Simulation summary

With PBE+D3, we obtain for Heusler AlCo₂Ti (Fm3̄m) a spin contribution to the Co magnetic moment of 0.60 μ_B. When AlCo2Ti (Fm-3m) is measured, the ordered moment is 0.35 μB (for Co).
Calculations on RbCoF3 (Pm-3m) with r2SCAN+U yield a spin contribution to the Co magnetic moment of 2.64 μ_B. Experiment gives RbCoF3 (phase not stated) an ordered moment of 3 μB (for Co, 4.2 K).